| Compound | Symmetry | System | measured | Method | Remark | Result |
|---|---|---|---|---|---|---|
| AuLi4NI2 | Immm | - | - | HSE | - | theoretical minimum direct band gap 2.099 eV |
| AlBP2 | P3m1 | uniaxial strain ε = +1.5% along [1-100] | - | r²SCAN | - | a 3.545 Å; lattice parameter c 5.978 Å; theoretical density 2.569 g/cm3; mean distance to the closest neighbouring atom 2.089 Å; shortest Al nearest-neighbour distance 2.265 Å; maximum first-shell Al–neighbour separation r_max 2.374 Å |
| BSi2Bi | I-42d | - | - | r²SCAN | - | formation enthalpy 0.30 eV per atom |
| paramontroseite VO2 | - | applied [001]–[100] shear of +1.8% | - | PET-OMat-S (machine-learned potential) | doubtful: it relaxed to a cell whose proportions differ from the given one's by over 8% | minimum optical phonon frequency ω_min at the Γ point (imaginary modes negative) 74.57 cm-1 |
| Ag2CuCa3 | P4/mmm | - | - | HSE | - | average volume per atom 25.5 Å³/atom |
| Ga2ReMnSi2 | Imma | - | - | vdW-DF-C09 | doubtful: it includes the strain energy of another functional's geometry | formation enthalpy -0.28 eV per atom |
| Ni2YGeSb | Fmm2 | - | - | DFT-LDA | - | density of electronic states g(E) within roughly 0.4 eV on either side of the Fermi level 0.538 states/eV per atom |
| Re2WS5Te | P3m1 | - | - | DFT-LDA | doubtful | magnetic moment 0.00 μB per atom |
| AgRe3 | Cmmm | - | - | GGA-PBEsol | - | average volume per atom 15.2 Å³/atom |
| InScSb2S6 | R3m | - | - | rVV10 | - | hole effective mass (harmonic mean over directions) 0.689 mₑ |
| BaLa2O4 | Cmcm | - | - | MACE-MPA-0 (machine-learned potential) | - | average volume per atom 18.6 Å³/atom |
| Sn2ZrSSe5 | P3m1 | - | - | DFT-LDA | - | theoretical electronic band gap 0.21 eV |
| NaCl-type CsF | - | (001) plane strained biaxially by +0.75% | - | vdW-DF2 | - | energy difference ΔE with respect to the unstrained lattice 0.761 meV per atom; mean in-plane stress σ∥ (positive = tensile) 0.541 GPa |
| BaCs2Cl2Br2 | I4/mmm | cell parameters taken from Cs2PbCl2Br2 | - | GGA-PBEsol | without LO-TO splitting | highest phonon wavenumber at q = 0 (without LO–TO splitting) 303 cm-1 |
| MoW2S3Se3 | Cm | - | - | GW (G0W0@r²SCAN) | - | theoretical electronic band gap 1.43 eV |
| Ag10PtAu | Fmmm | - | - | r²SCAN | - | average volume per atom 17.1 Å³/atom |
| CaNiCuSi | P-6m2 | - | - | SCAN | - | density of electronic states g(E) within roughly 0.2 eV on either side of the Fermi level 0.432 states/eV per atom |
| CdSrNa2Cl6 | Fm-3m | - | - | optB88-vdW | doubtful | hole effective mass (harmonic mean over directions) 1.964 mₑ |
| FeVB2 | Amm2 | at 10 GPa | - | HSE | - | magnetic moment 0.71 μB per atom |
| B2 RuTi | - | uniaxial strain ε = -4.5% along [111] | unstrained RuTi (Pm-3m): volume = 14.47 Å³/atom (diffraction) | OFR2 | - | average volume per atom 14.0 Å³/atom |
| ZnGeP2 | P-4m2 | - | ZnGeP2 (chalcopyrite, I-42d): smallest direct gap = 2.34 eV (298 K, at Gamma) | EV93 | - | theoretical minimum direct band gap 0.753 eV |
| CdScSe2 | R-3m | - | - | r²SCAN | - | density of electronic states g(E) within roughly 0.2 eV on either side of the Fermi level 0.665 states/eV per atom; mean Fermi velocity ⟨vF⟩ 3.102 10⁵ m/s; polarization-averaged intraband plasma energy 3.131 eV; ab-plane unscreened plasma frequency 2.438 eV; ωp ∥ c 4.185 eV; mean ρ0 × λ over crystal directions 18.58 10⁻¹⁶ Ω m² |
| RhYH6 | R-3m | - | - | GGA-PBEsol | - | hole effective mass (harmonic mean over directions) 0.224 mₑ |
| LuK3Br6 | R3 | - | - | GGA-PBEsol | - | formation enthalpy -1.92 eV per atom |